r²SCAN+D3(BJ) gives tetragonal CsPbBr3 (-1% strain applied along the [001] axis) a hole mass (harmonic mean over directions) of 0.230 m_e. Measurements on unstrained CsPbBr3 (Pnma) find a hole mass of 0.24 m_e (single crystal, angle-resolved photoelectron spectroscopy).
DFT-r2SCAN predicts that SmOF (No. 129) (remark: doubtful: it includes the strain energy of another functional's geometry) has a formation energy of -3.8 eV/atom.
HSE06+D3(BJ) predicts that C8H7AsO2 (No. 4) has a theoretical smallest direct gap of 3.617 eV.
DFT-r2SCAN predicts that BaAg2Sn3 (No. 191) has a lattice constant a of 6.416 Å, a lattice constant c of 4.551 Å, a density of 7.258 g/cm³ and a mean distance to the nearest neighbour of 3.062 Å.